First-principles data

At the DFT (PBEsol) level, In4GaP4As (Cm) (+1% biaxial strain in the (001) plane) shows a cell parameter a of 21.66 angstrom, a cell parameter along the b axis of 4.160 angstrom, a c-axis length of 5.766 angstrom, a mass per unit volume of 4.833 g cm⁻³, a ⟨dNN⟩ of 2.490 angstrom and a shortest As–neighbor distance in the first coordination shell of 2.602 angstrom.

At the MACE-MPA-0 (machine-learned potential) level, Pb2SnTiO6 (P4mm) shows a cell volume per atom of 14 Å³/atom.

According to DFT (PBE), Ti3NbO8 (P2/m) has a formation enthalpy of -2.9 eV per atom.

According to DFT (PBE), NiAs-type molybdenum mononitride has a single-crystal elastic constant C13 of 224.9 GPa, a single-crystal elastic constant C33 of 571.5 GPa and a single-crystal elastic constant C44 of 77.40 GPa.

According to DFT (PBEsol), KH2PO3S (Cm) ((010) plane strained biaxially by -0.5%) has a static dielectric constant ε0 of 7.

Measurements on FeGaO3 (Pna21) find an ordered moment of 4.5 μB (for Fe, Fe2 site). Measurements on FeGaO3 (rhombohedral, R3c) find a band gap of 2.26 eV (film, nanostructure, UV-vis absorption). At the PBEsol0 level, gallium ferrite (FeGaO3) (R32) shows a calculated lowest direct band-gap energy E_dir of 4.557 eV and a largest local magnetic moment (spin contribution) of 3.928 Bohr magnetons.

At the rev-vdW-DF2 level, Lu2CH2 (I-4m2) shows an electron effective mass m* of 1.65 m₀.

According to HSE06@PBE, In3GaAl2N6 (P3m1) (+2.4% biaxial strain in the (11-20) plane) has a calculated lowest direct band-gap energy E_dir of 1.317 eV.